{"compound": "Zr4CN3", "space_group": "Cmmm", "method": "r²SCAN", "remark": "without LO-TO splitting", "highest Γ-point phonon frequency [cm⁻¹]": 604}
{"compound": "La2Ge2Se", "space_group": "R-3m", "system": "external pressure of 4 GPa", "method": "PBEsol", "lowest Γ-point phonon frequency excluding acoustic modes (imaginary reported as negative) [cm⁻¹]": 105.8}
{"compound": "PtBiTe", "space_group": "Pmn21", "system": "under uniaxial strain of +2.4% in the [001] direction, other dimensions fixed", "method": "PBEsol", "near-Fermi-level density of states (DOS, window half-width ≈ 0.2 eV) [states/eV per atom]": 0.538, "energy difference ΔE with respect to the unstrained lattice [meV per atom]": 6.811, "σ_uniaxial (tensile > 0) [GPa]": 3.387}
{"compound": "Cu2HgSiSe2S2", "space_group": "Fmm2", "method": "GAM", "volume [A^3/atom]": 22.8}
{"compound": "VNICl3", "space_group": "P-1", "method": "LDA", "volume [A^3/atom]": 23.7}
{"compound": "La2TlO4F", "space_group": "C2/m", "method": "PBEsol", "crystal density [g/cm^3]": 8.081, "mean nearest-neighbour (NN) spacing [Å]": 2.350, "a [Å]": 10.64, "lattice parameter b [Å]": 3.514, "unit cell dimension c [Å]": 6.747, "cell angle beta (conventional cell) [deg]": 112.9}
{"compound": "Sc2InN3", "space_group": "P-3m1", "system": "external pressure of 2 GPa", "method": "r²SCAN", "volume [A^3/atom]": 11.8}
{"compound": "BaCdSn2Te4", "space_group": "P2/m", "method": "PET-OMAD-S (machine-learned potential)", "remark": "without LO-TO splitting", "highest Γ-point phonon frequency [cm⁻¹]": 128}
{"compound": "Ba2Mg2SeS3", "space_group": "Pmm2", "system": "+2% uniaxial strain along [001]", "method": "PET-OMat-S+D3(BJ) (machine-learned potential)", "energy difference ΔE with respect to the unstrained lattice [meV per atom]": 2.630, "σ_uniaxial (tensile > 0) [GPa]": 1.615}
{"compound": "NaCl-type GaTe", "system": "under uniaxial strain of -3% in the [111] direction", "measured": "unstrained GaTe (C2/m): highest zone-centre phonon 284 cm⁻¹ (Raman scattering)", "method": "PET-OMat-S (machine-learned potential)", "remark": "without LO-TO splitting", "highest Γ-point phonon frequency [cm⁻¹]": 81}
{"compound": "TiPtO4", "space_group": "I41md", "method": "PBEsol", "calculated energy band gap [eV]": 0.63}
{"compound": "CrFe4Pt", "space_group": "F-43m", "method": "PET-OMat-S (machine-learned potential)", "lowest Γ-point phonon frequency excluding acoustic modes (imaginary reported as negative) [cm⁻¹]": 122.2}
{"compound": "Ga2SiS", "space_group": "I-42d", "system": "+2% uniaxial strain along [100]", "method": "LDA", "calculated smallest valence-to-conduction band gap at the same k-point [eV]": 1.355}
{"compound": "NaSr2AcTeSe3", "space_group": "Pm", "method": "MACE-MPA-0 (machine-learned potential)", "Hill shear modulus [GPa]": 22.76, "E_VRH [GPa]": 56.46, "largest normal-mode wavenumber at the simulation cell's Brillouin-zone center [cm⁻¹]": 166.5, "ΔH_mix relative to NaSr2AcTe4 (P2/m) and NaSr2AcSe4 (P2/m) [meV per atom]": 4.195, "Poisson's ratio νH in the Hill approximation": 0.240, "longitudinal sound velocity vl (polycrystalline) [km/s]": 3.630}
{"compound": "Ta2WMoP4", "space_group": "P3m1", "method": "MS-PBEl", "remark": "doubtful: it includes the strain energy of another functional's geometry", "heat of formation [eV per atom]": -0.61}
{"compound": "NbC", "space_group": "P-62m", "measured": "NbC (Fm-3m): volume 11.16 Å³/atom (diffraction)", "method": "PBEsol", "volume [A^3/atom]": 11.9}
{"compound": "Ta2PtPd", "space_group": "Cmmm", "method": "PET-OMat-S (machine-learned potential)", "remark": "without LO-TO splitting", "highest Γ-point phonon frequency [cm⁻¹]": 194}
{"compound": "Sn3Ge6Si", "space_group": "R3m", "method": "r²SCAN", "heat of formation [eV per atom]": 0.07}
{"compound": "LaRu2RhB2", "space_group": "Cmmm", "method": "r²SCAN", "heat of formation [eV per atom]": -0.57}
{"compound": "ScAlO3", "space_group": "Pmn21", "method": "PBEsol", "heat of formation [eV per atom]": -3.07}
{"compound": "Cd6Si2N", "space_group": "Fm-3m", "method": "BLYP", "remark": "doubtful: it includes the strain energy of another functional's geometry", "heat of formation [eV per atom]": 0.48}
{"compound": "HfZrS3Se", "space_group": "Cm", "method": "rVV10", "lowest Γ-point phonon frequency excluding acoustic modes (imaginary reported as negative) [cm⁻¹]": 57.42}
{"compound": "La3SbBiAs", "space_group": "C2/c", "method": "PET-OMat-S (machine-learned potential)", "compression modulus [GPa]": 53}
{"compound": "EuC2", "space_group": "I4/mmm", "method": "PBEsol+U", "remark": "doubtful: the result may owe much to the strain of another method's geometry", "near-Fermi-level density of states (DOS, window half-width ≈ 0.2 eV) [states/eV per atom]": 0.615, "Fermi-surface average of vF [10⁵ m/s]": 1.854, "spin polarization near the Fermi level [%]": 84.14, "maximum local spin moment [μ_B]": 6.531}